First-principles data

With DFT (PBE), we obtain for monoclinic CoPtPd2Si4 in Pm a density of states within about 0.2 eV of the Fermi level of 0.277 states/eV per atom.

Calculations on trigonal Sn3S2Se4 in P3m1 (under uniaxial strain of +1.5% in the [1-100] direction) with r2SCAN+D3(BJ) yield an energy relative to the unstrained cell of 1.801 meV/atom and a uniaxial stress, positive in tension of 1.549 GPa.

With HSEsol, we obtain for Cu6Hg3As4S12 in R3 (-1% uniaxial strain along [0001]) a calculated smallest direct gap of 1.297 eV.

With DFT-LDA, we obtain for rhombohedral LiAuTaCl6 in R3 (under uniaxial strain of -2% in the [1-100] direction) (remark: doubtful: the average over energy may be far from the value at the Fermi level itself, and can even change the other way) a density of states within about 0.2 eV of the Fermi level of 0.606 states/eV per atom.

With GLLB-SC, we obtain for orthorhombic ordered Ga0.5Al0.5N in Pmn2_1 a hole mass (harmonic mean over directions) of 0.659 m_e.

Calculations on monoclinic ordered ZrI1.5Br1.5 in Pm with DFT-LDA (remark: doubtful: it includes the strain energy of another functional's geometry) yield a formation energy of -1.5 eV/atom.

Calculations on hexagonal Zn3PbTe4 in P6_3mc with MACE-MPA-0 (machine-learned potential) yield a volume of 34 Å³/atom.

Calculations on Si3GeSn2 in Imm2 (+1% biaxial strain in the (001) plane) with DFT (PBE) (remark: doubtful) yield a density of states within about 0.2 eV of the Fermi level of 0.084 states/eV per atom.

With DFT (PBEsol), we obtain for B2 ScAg in Pm-3m a density of states within about 0.2 eV of the Fermi level of 0.841 states/eV per atom, a mean Fermi velocity of 4.430 10⁵ m/s and a melting point of 1517 K. Experiment gives it a melting point of 1523 K (polycrystal, DTA on heating).

With MACE-MPA-0 (machine-learned potential), we obtain for tetragonal ordered Sc0.25Ga0.5Al0.25N in P4mm a volume of 10 Å³/atom.

With DFT (PBE), we obtain for trigonal Ti4Mo2CN in P-3m1 (under 2 GPa pressure) a density of states within about 0.2 eV of the Fermi level of 0.898 states/eV per atom.

With r2SCAN+rVV10, we obtain for Ti2Ru4PtAl3 in R3m a volume of 14 Å³/atom.